compound	space group	system	expt.	method	remark	result
CsCl-type RuAl	-	+2.4% biaxial strain in the (001) plane, other dimensions held	-	DFT (PBEsol)	doubtful	E_strain 21.89 meV atom⁻¹
In2SeS	Pm	-1% uniaxial strain along [100]	-	PBEsol+D3(BJ)	-	calculated band-gap energy 0.47 eV
ordered NiAs₀.₅Sb₀.₅	No. 187	-	-	DFT (PBEsol)	-	D(E) averaged from about 0.2 eV below to about 0.2 eV above EF 0.521 states/eV per atom; mean magnitude of the group velocity on the Fermi surface 5.847 10⁵ m/s
ordered W₀.₅Mo₀.₅Se₂	No. 187	-2.4% biaxial strain in the (0001) plane	-	rev-vdW-DF2	-	ε⊥ (normal to the (0001) plane) 1.168 %
half-Heusler ZrCoBi	-	-1.5% uniaxial strain along [110]	-	B3LYP	-	calculated Eg^dir 2.799 eV
InGaAsSb	No. 156	-	-	DFT (PBE)	without LO-TO splitting	top zone-centre optical mode 228 cm⁻¹
TaCuAl₂	No. 139	on the lattice of TaTiAl2	-	DFT (PBE)	-	lowest zone-center optical phonon frequency (negative if imaginary) 27.49 cm⁻¹
rutile HfO₂	No. 136	-	HfO2 (P21/c): volume = 11.53 Å³/atom (diffraction)	DFT (PBEsol)	-	cell volume per atom 12.2 Å3/atom